Formula; Symmetry; Case; Theory; Remark; Result; observed
Al2As3In5P4; R3m; ε_biax = +2.4% in the (0001) plane; GFN1-xTB (tight binding); -; "strain energy 9.455 meV atom⁻¹; mean biaxial stress (tension positive) 2.465 GPa"; -
Lu3ScS4F4; I4mm; -; PBEsol; -; calculated band gap 0.88 eV; -
GePd5; C2/m; -; MACE-MPA-0 (machine-learned potential); -; mean atomic volume 15.4 Å^3/atom; -
CuRbS; P63/mmc; -; vdW-DF-cx; -; electron band mass 0.17 m0; -
As3Ga7P2Sb2; R3m; -; HSE06; -; electron band mass 0.07 m0; -
Sc3InS; Pm-3m; -; PBEsol; -; lowest optical-branch frequency at the BZ center (negative for an imaginary mode) 89.56 1/cm; -
HgSeTe3Zn3; R3m; under 1 GPa pressure; r2SCAN; -; mean atomic volume 28.1 Å^3/atom; -
dehydroxylated pyrophyllite (Al2O11Si4); P-1; +1.5% [010] uniaxial strain; r2SCAN+D3(BJ); -; mean atomic volume 12.9 Å^3/atom; unstrained Al2O11Si4 (P-1): volume 13.02 Å³/atom (diffraction)
ClFRb; I4/mmm; -; TPSS; -; calculated band gap 3.20 eV; -
Sr3Bi2Se6; R-3m; -1% uniaxial strain along [1-100]; r2SCAN+D3(BJ); -; lowest optical-branch frequency at the BZ center (negative for an imaginary mode) 22.83 1/cm; -
Al3AsGaN3; Cm; under 6 GPa pressure; SevenNet-0 (machine-learned potential); -; mean atomic volume 13.1 Å^3/atom; -
TaHfV2N4; Pmm2; -; MACE-MPA-0 (machine-learned potential); -; ΔE_f -1.06 eV atom⁻¹; -
L12 Mn3Ge; Pm-3m; -2.4% uniaxial strain along [001]; HSE06; -; "D(E) averaged from about 0.2 eV below to about 0.2 eV above E_F 0.586 states/eV per atom; spin polarization P close to the Fermi level -55.67 %; maximum atom-resolved spin moment 4.323 μ_B"; unstrained Mn3Ge (Pm-3m): ordered moment 0.87 μB (powder, for Mn, saturation magnetisation per Mn)
RhV2W; P4/mmm; -; PBEsol; -; bulk modulus B 254 GPa; -
3R-silver gallate; -; -; r2SCAN; doubtful; "mean high-frequency relative permittivity 5.572; direction-averaged n(0) 2.361"; -
Bi4Cd2SiSn; I-4; -; vdW-DF-C09; -; mean atomic volume 35.9 Å^3/atom; -